Calculations on Ga2NiNd [Cmmm] with BEEF-vdW (remark: 4f moments left out) yield a net spin moment of 0.00 Bohr magnetons per atom. With r2SCAN+rVV10, we obtain for LaSb3O9 [Cmcm] a formation energy per atom of -2.07 eV/atom. Calculations on Al3Rh6Fe [P21/m] with DFT-r2SCAN yield a calculated density of 9.30 g/cm3, an energy relative to the most stable decomposition products of 83 meV/atom, an E_coh per atom of 5.48 eV/atom and a density of states at the Fermi level of 0.49 per eV per atom. Calculations on Bi4Sc5Te [I4/m] with DFT-PBEsol yield a calculated density of 7.64 g/cm3, an energy relative to the most stable decomposition products of 5 meV/atom and a density of states at the Fermi level of 0.31 per eV per atom. Calculations on SrLaPt [Pnma] with r2SCAN+rVV10 yield a calculated density of 7.85 g/cm3, an energy relative to the most stable decomposition products of 55 meV/atom, an E_coh per atom of 4.87 eV/atom and a density of states at the Fermi level of 0.81 per eV per atom. Calculations on In5P3S3 [Pmm2] with DFT-HSE06 yield a calculated bandgap of 1.73 eV. Calculations on the (11-24) surface of NiCeGe [P63/mmc] with DFT-r2SCAN yield a WF of 3.39 eV. Calculations on Fe6MnGe6 [P6/mmm] with DFT-r2SCAN yield an atomic volume of 13.6 Å3/atom. Calculations on Cu2MgSiSe2S2 [C2] with r2SCAN+rVV10 yield a calculated density of 4.18 g/cm3, an energy relative to the most stable decomposition products of 27 meV/atom and an E_coh per atom of 4.03 eV/atom. With DFT-r2SCAN, we obtain for the (013) surface of MoPt2-type Pt2V [Immm] a WF of 4.94 eV. With DFT-HSE06, we obtain for Hf3SnO8 [P1] a calculated smallest direct gap of 5.37 eV and a calculated fundamental gap including spin–orbit effects of 5.35 eV. With r2SCAN+rVV10, we obtain for cubic HfPbO3 a calculated bandgap of 2.87 eV. Measurements on HfPbO3 (perovskite, Pbam) find a band gap of 3.4 eV (optical measurement). Calculations on the (011) surface of RbSbF5 [P1] with r2SCAN+rVV10 yield a surface energy of 0.19 J/m². Calculations on the (100) surface of low albite (AlNaSi3O8) with DFT-r2SCAN yield a surface energy of 1.14 J/m². With r2SCAN+U, we obtain for rutile MoO2 a maximum on-site magnetic moment of 1.24 μ_B, a Js of 0.67 T, a spin polarization ratio at the Fermi energy (absolute value) of 100 % and an E(lowest non-FM order) − E(FM) of 95 meV per magnetic atom. With DFT-r2SCAN, we obtain for CdCaO2 [Pnma] a net spin moment of 0.00 Bohr magnetons per atom. Calculations on Ta2Bi4O11 [P-1] with DFT-HSE06 yield a calculated smallest direct gap of 4.08 eV and a calculated fundamental gap including spin–orbit effects of 3.65 eV. Calculations on GaPtU [P-62m] with DFT-r2SCAN yield a shear elastic modulus of 51 GPa and a modulus of elasticity in tension of 134 GPa. With DFT-r2SCAN, we obtain for TiW3 [Immm] a shear elastic modulus of 94 GPa and a modulus of elasticity in tension of 252 GPa. Calculations on orthorhombic Sr2Si [Pnma] with G₀W₀@r2SCAN yield a calculated Eg,dir − Eg (G0W0, no excitonic effects) of 0.00 eV. Calculations on Ti3P-type Ta3Si with r2SCAN+rVV10 yield a bulk elastic modulus of 225 GPa. Calculations on Cu12Nb3SbTe16 [I-43m] with HSEsol yield a net spin moment of 0.00 Bohr magnetons per atom. Calculations on Co2ThGe2 [I4/mmm] with DFT-r2SCAN yield an atomic volume of 16.7 Å3/atom. With DFT-r2SCAN, we obtain for SmRb3F6 [P21/c] a STH level depth of 5.17 eV, a self-trapped hole (STH) binding energy of 2.09 eV and a hole polaron migration barrier of 0.137 eV.